Simulation summary

[PET-MAD-S 1.6 (machine-learned potential)] HgGa4P4Se (R3m) (remark: without LO-TO splitting): highest zone-center phonon frequency = 376 cm⁻¹
[mBEEF] TaAlAg4 (F-43m): density of states within about 0.2 eV of the Fermi level = 1.063 states/eV per atom
[GGA-PBEsol] tetragonal Y4ZrCu (P4/mmm), in the Sc4ZrCu lattice: resistivity times mean free path, ρλ (along c) = 19.02 10⁻¹⁶ Ω m²
[HSE] orthorhombic GeS (Cmcm): calculated smallest direct gap = 0.724 eV [experiment: GeS (Pnma): smallest direct gap 1.6 eV (single crystal, room-temperature absorption)]
[mBEEF] orthorhombic AgAuIn2Te4 (Fmm2): mean electron effective mass = 0.26 electron masses
[r²SCAN] orthorhombic HfCo5 (Cmmm): volume = 12.2 Å³ per atom
[GGA-PBEsol] tetragonal ZrNi6Al (P4/mmm): formation energy = -0.47 eV per atom
[r²SCAN] HfNbFe (Imma), on the lattice of TaNbFe (remark: without LO-TO splitting): highest zone-center phonon frequency = 352 cm⁻¹
[HSE06@PBE] cubic CsCdCl3 (Pm-3m), biaxial ε_∥ = +3%, (001) plane: calculated band gap = 2.84 eV [experiment: unstrained CsCdCl3 (P63/mmc): optical gap 4.75 eV (optical absorption)]
[GGA-PBEsol] hexagonal Mg3AlB8 (P6/mmm): formation energy = -0.15 eV per atom
[r²SCAN] tetragonal NiPdO2 (I4122): longitudinal speed of sound in a polycrystal = 5.939 km/s, transverse speed of sound in a polycrystal = 2.557 km/s, elastic Debye temperature = 385.8 K
[mTASK] Ga2SiTe (I-42d): hole mass (harmonic mean over directions) = 0.192 m_e
[r²SCAN] monoclinic Ba3SiSe3SO (Cm): volume = 30.1 Å³ per atom
[r²SCAN] In2Al2PAs3 (P-4m2): elastic constant C33 = 102.8 GPa, elastic constant C44 = 49.13 GPa, Poisson's ratio (Hill average) = 0.270, Vickers hardness (empirical estimate) = 5.711 GPa, longitudinal speed of sound in a polycrystal = 5.163 km/s, transverse speed of sound in a polycrystal = 2.898 km/s
[r²SCAN] weberite-type La3TaO7 (Cmcm), +1% uniaxial strain along [100], other dimensions held: mean distance to the nearest neighbour = 2.165 Å, shortest distance from Ta to its first shell of neighbours = 1.997 Å, longest distance from Ta to its first shell of neighbours = 2.000 Å
[GGA-PBEsol] orthorhombic V2Al (Cmcm): lowest optical phonon at the zone centre (negative if imaginary) = 159.6 cm⁻¹, electron-phonon coupling constant λ = 0.424, electrons' mean free path at 300 K = 2.697 nm
[rVV10+U] SrNiZnAl2 (I4mm): calculated band gap = 0.00 eV
[TPSSh] monoclinic NaTlCdSe2 (C2/m), in the NaTlCdTe2 lattice: calculated smallest direct gap = 1.617 eV
[HSE] orthorhombic AgLiTe (Pnma), in the NaLiTe lattice: calculated band gap = 1.58 eV
[MACE-MPA-0 (machine-learned potential)] CsInCdBr6 (P312): lowest optical phonon at the zone centre (negative if imaginary) = 34.98 cm⁻¹
[DD-r2SCANH] orthorhombic Cd2ZnSe3 (Imm2): calculated band gap = 2.04 eV [experiment: Cd2ZnSe3 (alloy, P63mc): band gap 1.99 eV (295 K, photoluminescence)]
[PBEsol0] Ni2GeO4 (Fd-3m), +2% biaxial strain in the (001) plane: lowest optical phonon at the zone centre (negative if imaginary) = 158.4 cm⁻¹
[GGA-PBEsol] SrZn2SnSi (I4mm): volume = 21.2 Å³ per atom
[GGA-PBEsol] tetragonal ordered Mg0.5Cd0.5Se (P-4m2): highest zone-centre vibration of the computed cell = 285.8 cm⁻¹, energy of mixing from MgSe and CdSe in the F-43m structure = 1.844 meV/atom